PET-OMat-S (machine-learned potential) run on Fe₃MnNi₃Pt [Imm2, No. 44], biaxial ε∥ = -0.5%, (001) plane finished: volume = 12 Å³ per atom
optPBE-vdW run on C20H8N2S4 [P21], at 4.5 GPa finished: electron effective mass = 6.59 electron masses
DFT-PBEsol run on rhombohedral BiAlO3 [R3c], +1% biaxial strain in the (11-20) plane, other dimensions held finished: energy relative to the unstrained cell = 1.783 meV/atom, mean in-plane stress, positive in tension = 3.033 GPa
DFT-HSE06 run on BaHO₂V [P4/mmm, No. 123] (remark: doubtful: it includes the strain energy of another functional's geometry) finished: formation energy = -2.2 eV per atom
evGW@r2SCAN run on BeCd3S2Se2 [R3m] finished: calculated smallest direct gap = 2.301 eV
HLE17 run on CaMn2O8 [P-3m1] finished: electron effective mass = 2.26 electron masses
DFT-PBEsol run on Au₅Bi₂CuGa₂ [P3m1, No. 156] finished: density = 12.44 g/cm³, mean distance to the nearest neighbour = 2.665 Å, lattice constant a = 4.392 Å, lattice constant c = 12.83 Å, mean distance from the Cu site to its 7 nearest neighbours = 2.753 Å
MACE-MPA-0 (machine-learned potential) run on PdCu2Al3 [P4/mmm], +0.8% biaxial strain in the (001) plane finished: volume = 14 Å³ per atom
SOGGA11 run on Sn5SSe3Te [I4mm], +2% uniaxial strain along [001] finished: volume = 27 Å³ per atom
CAM-B3LYP run on Cd3ZnS3Te [P3m1], +1% uniaxial strain along [11-20] finished: calculated smallest direct gap = 3.120 eV
vdW-DF2 run on Ag₃Hf₄Ru [P4/mmm, No. 123] finished: formation energy = -0.1 eV per atom
SCAN+rVV10 run on CdMgS₂ [P3m1, No. 156] finished: hole mass (harmonic mean over directions) = 0.567 m_e
DFT-r2SCAN run on AuBiTe [C2/c, No. 15] finished: bulk modulus = 31 GPa
DFT-PBEsol run on Ag₇Al₃ [C2/m, No. 12] finished: volume = 16 Å³ per atom
DFT-HSE06 run on BrCl₅Cs₂Ge [I4mm, No. 107] finished: electron effective mass = 0.65 electron masses
DFT-PBEsol run on CuInSiTe₄ [I-4, No. 82] (remark: doubtful) finished: mean electronic relative permittivity = 11.94, long-wavelength refractive index (mean over directions) = 3.455
DFT-HSE06 run on 87R-carborundum, uniaxially strained by -0.75% along [1-100] finished: volume = 10 Å³ per atom; vs measured: unstrained SiC (R3m): volume 10.34 Å³/atom (diffraction)
DFT-r2SCAN run on Al₂Ca₂S₂Se₃ [P-3m1, No. 164] (remark: doubtful: it includes the strain energy of another functional's geometry) finished: formation energy = -1.6 eV per atom
r2SCAN+rVV10 run on Ga2B2N3P [P3m1] finished: calculated band gap = 0.0 eV
DFT-PBEsol run on N₄Zr₅ [R-3m, No. 166] finished: volume = 13 Å³ per atom
PET-MAD-S 1.6 (machine-learned potential) run on Si4CSn3 [Pmm2], -1% biaxial strain in the (001) plane finished: energy relative to the unstrained cell = 1.634 meV/atom, mean in-plane stress, positive in tension = -1.198 GPa
DFT-PBEsol run on VGe2 [P6222] finished: density of states within about 0.2 eV of the Fermi level = 0.641 states/eV per atom, energy relative to the MoSi2 type structure = -42.00 meV/atom
HLE17 run on Al₃Ni₂Pt [P3m1, No. 156], +1% biaxial strain in (10-10), no Poisson relaxation finished: density of states within about 0.2 eV of the Fermi level = 0.442 states/eV per atom
HISS run on UMn2Ge2 [I4/mmm], +1.2% biaxial strain in the (001) plane finished: magnetic moment = 2.3 μB per atom; vs measured: UMn2Ge2 (I4/mmm): net moment 1.2 μB/atom (roughly, at a low temperature, by pulsed-field magnetisation, on a single crystal)
DFT (LDA) run on As₄GeS₈ [F-43m, No. 216] finished: volume = 21 Å³ per atom
DFT-r2SCAN run on CoPd7Si2 [I4/mmm] (remark: doubtful) finished: density of states within about 0.2 eV of the Fermi level = 0.555 states/eV per atom, spin polarisation near the Fermi level = -53.64 %
SevenNet-0 (machine-learned potential) run on AgCaCl₆ [R-3m, No. 166] (remark: without LO-TO splitting) finished: highest zone-center phonon = 266 cm⁻¹
DFT (LDA) run on C₁₂H₄F₄Cl₂O₂ [P-1, No. 2] (remark: doubtful) finished: electron effective mass = 3.13 electron masses
LAK run on MgPt5Sn [P4/mmm] finished: volume = 18 Å³ per atom
GAM run on Al₂In₃N₂P₃ [R3m, No. 160], biaxial ε∥ = -1%, (0001) plane finished: energy relative to the unstrained cell = 2.356 meV/atom, mean in-plane stress, positive in tension = -1.831 GPa
rSCAN run on Ni2Ag2In5Bi [P3m1], at 2 GPa (remark: doubtful) finished: density of states within about 0.2 eV of the Fermi level = 0.451 states/eV per atom
MS-PBEl run on YScAu2Sn2 [P3m1] (remark: doubtful: the average over energy may be far from the value at the Fermi level itself, and can even change the other way) finished: density of states within about 0.2 eV of the Fermi level = 0.211 states/eV per atom